crystal & symmetry & case & theory & result & measured \\
\hline
monoclinic SnSi3C2Ge2 & Cm & +1% uniaxial strain along [100] & DFT (PBE) & a-axis lattice constant 12.13 Å; lattice parameter b 3.620 Å; lattice parameter c 6.350 Å; calculated density 4.489 g/cm^3; mean nearest-neighbour (NN) spacing 2.090 Å; shortest Si–neighbor distance in the first coordination shell 1.885 Å & - \\
Bi2TeI & R-3m & +0.75% biaxial strain in the (0001) plane & PBE+D3(BJ) & a-axis lattice constant 4.428 Å; lattice parameter c 52.03 Å; calculated density 7.583 g/cm^3; mean nearest-neighbour (NN) spacing 3.113 Å; shortest I–neighbor distance in the first coordination shell 3.283 Å; first-shell I bond distance (max.) 3.283 Å & unstrained Bi2TeI (R-3m): a = 4.38 Å (XRD) \\
2H-SiC & P63mc & -1% uniaxial strain along [11-20] & DFT (PBEsol) & a-axis lattice constant 3.075 Å; lattice parameter c 5.055 Å; calculated density 3.237 g/cm^3; mean nearest-neighbour (NN) spacing 1.877 Å; shortest C–neighbor distance in the first coordination shell 1.877 Å; first-shell C bond distance (max.) 1.897 Å & unstrained SiC (2H wurtzite, P63mc): density = 3.2 g/cm³ (single crystal, X-ray density, X-ray diffraction); unstrained SiC (2H, P63mc): a = 3.08 Å (approximate value) \\
cubic Na6AsPO8 & P23 & at 7.5 GPa & DFT (r2SCAN) & a-axis lattice constant 5.757 Å; calculated density 3.236 g/cm^3; mean nearest-neighbour (NN) spacing 1.834 Å; shortest As–neighbor distance in the first coordination shell 1.689 Å; first-shell As bond distance (max.) 1.689 Å; volumetric strain -9.721 % & - \\
monoclinic YLuSi2O7 & C2 & -0.75% biaxial strain in the (001) plane & DFT (PBE) & a-axis lattice constant 6.792 Å; lattice parameter b 8.888 Å; lattice parameter c 4.802 Å; calculated density 5.057 g/cm^3; mean nearest-neighbour (NN) spacing 1.747 Å; shortest Si–neighbor distance in the first coordination shell 1.638 Å & - \\
monoclinic SiO2 & Cc & - & DFT (PBE) & a-axis lattice constant 5.117 Å; lattice parameter b 8.798 Å; lattice parameter c 8.428 Å; calculated density 2.104 g/cm^3; mean nearest-neighbour (NN) spacing 1.621 Å; cell angle beta (conventional cell) 91.37 degrees & a = 18.54, b = 4.99, c = 23.83 Å (X-ray diffraction, on the paper's own axes), density = 2.3 g/cm³ (tridymite) \\
tetragonal Mg2SnSiN4 & I-4 & +1.5% biaxial strain in the (001) plane & DFT (PBEsol) & a-axis lattice constant 4.782 Å; lattice parameter c 8.604 Å; calculated density 4.244 g/cm^3; mean nearest-neighbour (NN) spacing 1.890 Å; shortest Si–neighbor distance in the first coordination shell 1.768 Å; first-shell Si bond distance (max.) 1.768 Å & - \\
TaNb2P3 & Fdd2 & +1.5% biaxial strain in the (001) plane & DFT (PBEsol) & a-axis lattice constant 4.760 Å; lattice parameter b 14.28 Å; lattice parameter c 11.13 Å; calculated density 8.073 g/cm^3; mean nearest-neighbour (NN) spacing 2.522 Å; shortest P–neighbor distance in the first coordination shell 2.521 Å & - \\
tetragonal Ir5Sn7 & I4mm & - & DFT (PBE) & a-axis lattice constant 8.665 Å; lattice parameter c 6.556 Å; calculated density 12.09 g/cm^3; mean nearest-neighbour (NN) spacing 2.674 Å; shortest Sn–neighbor distance in the first coordination shell 2.626 Å; first-shell Sn bond distance (max.) 3.278 Å & - \\
monoclinic ScB7N8 & Cm & - & PBE+D3(BJ) & a-axis lattice constant 14.66 Å; lattice parameter b 2.569 Å; lattice parameter c 8.657 Å; calculated density 2.566 g/cm^3; mean nearest-neighbour (NN) spacing 1.478 Å; cell angle beta (conventional cell) 112.5 degrees & - \\
orthorhombic MnNiGe & Pnma & +3.6% uniaxial strain along [010] & DFT (PBE) & a-axis lattice constant 5.886 Å; lattice parameter b 3.796 Å; lattice parameter c 7.060 Å; calculated density 7.843 g/cm^3; mean nearest-neighbour (NN) spacing 2.397 Å; shortest Mn–neighbor distance in the first coordination shell 2.523 Å & MnNiGe (Pnma): a = 6.041, b = 3.717, c = 7.078 Å (100 K, synchrotron powder XRD, on the paper's own axes) \\
monoclinic Ti2GeSi3 & C2 & - & DFT (PBEsol) & a-axis lattice constant 4.821 Å; lattice parameter b 8.278 Å; lattice parameter c 4.917 Å; calculated density 4.903 g/cm^3; mean nearest-neighbour (NN) spacing 2.549 Å; cell angle beta (conventional cell) 119.3 degrees & - \\